Calculated properties

Task: estimate the DFT-r2SCAN result for tetragonal Cr₂La₃N₆ (#139).
Answer: formation energy per atom -1.2 eV/atom

Q: What does DFT-r2SCAN give for orthorhombic KRbO (#62)?
A: The total magnetic moment per atom is 0.0 μ_B/atom.

Task: estimate the r2SCAN+rVV10 result for tetragonal BiIr₂Hf₂As (#115).
Answer: formation energy per atom -0.8 eV/atom

Q: What does DFT-r2SCAN give for trigonal CaSb₂O₆ (#150)?
A: The total magnetic moment per atom is 0.0 μ_B/atom.

Task: estimate the r2SCAN, from the Fermi surface result for Zr₂CS MAX phase.
Answer: ⟨ħω_p⟩ 3.27 eV

Task: estimate the r2SCAN+rVV10 result for hexagonal BaBr₂ (#174).
Answer: total magnetic moment per atom 0.0 μ_B/atom

Q: What does DFT-HSE06 give for Rb2TlSbSe3 (P213)?
A: The theoretical energy band gap is 2.5 eV.

Task: estimate the DFT-r2SCAN result for Li3AlF6 (R3).
Answer: total magnetic moment per atom 0.0 μ_B/atom

Q: What does DFT-r2SCAN give for monoclinic LiSbP₂Se₆ (#4)?
A: The total magnetic moment per atom is 0.0 μ_B/atom.

Task: estimate the DFT-r2SCAN result for Y2Th2FeC3 (Immm).
Answer: largest atomic magnetic moment 2.17 Bohr magnetons, volume magnetization μ_0M 0.00 T, spin polarization ratio at the Fermi energy (absolute value) 0.0 % and E(lowest non-FM order) − E(FM) -175.2 meV per magnetic atom

Task: estimate the G0W0@r2SCAN result for orthorhombic ZnNaAs (#29) (start: r²SCAN).
Answer: minimum direct G0W0 band gap (r2SCAN starting point) 1.57 eV and energy of the minimum direct gap above E_g in r²SCAN-based G₀W₀ 0.00 eV

Task: estimate the r2SCAN+rVV10 result for tetragonal SnYTe₂Se₂ (#129).
Answer: average volume per atom 27 A^3/atom

Q: What does r2SCAN+rVV10 give for rhombohedral KGeCl₃ (#161)?
A: The total magnetic moment per atom is 0.0 μ_B/atom.

Task: estimate the DFT-PBEsol result for tetragonal InNa₇S₃ (#139).
Answer: theoretical energy band gap 0.0 eV

Task: estimate the linear response in PBEsol result for rhombohedral Sn₂NaSb₂ (#166).
Answer: λ_e-ph 0.77

Task: estimate the DFT-r2SCAN result for cubic ZnRu₂Ta (#225).
Answer: formation energy per atom -0.4 eV/atom

Q: What does DFT-r2SCAN give for monoclinic N₂O₄F₃Cl (#6)?
A: The ρ is 1.57 g cm⁻³, the signed distance to the hull of all other phases (positive above) is 23 meV atom⁻¹ and the E_coh is 2.94 eV/atom.

Task: estimate the DFT-r2SCAN result for tetragonal Hf₃Ba₅Sb₂O₁₅ (#129) (spin-unpolarized).
Answer: average volume per atom 15 A^3/atom

Task: estimate the r2SCAN+rVV10 result for trigonal Ga₂Fe₂S₅ (#164).
Answer: formation energy per atom -0.7 eV/atom

Task: estimate the DFT-HSE06 result for 2H-CuScO2 (P63/mmc).
Answer: average volume per atom 13 A^3/atom
In the lab, it shows a volume of 12.78 Å³/atom (11 K, diffraction).

Task: estimate the DFT-HSE06 result for monoclinic WK₂O₄ (#12).
Answer: theoretical energy band gap 6.3 eV

Q: What does rev-vdW-DF2 give for monoclinic YO₂H₂Br (#11)?
A: The total magnetic moment per atom is 0.0 μ_B/atom.

Task: estimate the DFT-r2SCAN result for monoclinic TaAcRa₂O₆ (#12).
Answer: formation energy per atom -3.3 eV/atom

Task: estimate the DFT-r2SCAN result for rhombohedral TlNa₃F₆ (#146) (gap: HSE06, wavelength: 589, thickness: 500).
Answer: theoretical Kane energy E_P of the lowest direct interband transition 0.04 eV